Computed values

Calculations on RbAgO in I4/mmm (-0.5% biaxial strain in the (001) plane) with DFT-PBE yield a CBM effective mass of 0.55 m_0.
Calculations on cubic SrTiO3 in Pm-3m (+0.75% biaxial strain in the (001) plane) with AM05 yield a CBM effective mass of 0.55 m_0. As measured, SrTiO3 (Pm-3m) has an electron mass of 1.5 mₑ (a cyclotron mass, at a low temperature, by quantum oscillations, on electron-doped single crystals).
With PBE+D3(BJ), we obtain for As3InS3Se3 in R3m, No. 160 (remark: doubtful: the gap is so narrow that the bands may be inverted) a CBM effective mass of 0.19 m_0.
With DFT-PBEsol, we obtain for Cs2LiIrC6N6 in Fm-3m, No. 225 (+1.2% biaxial strain in the (001) plane) a CBM effective mass of 0.56 m_0.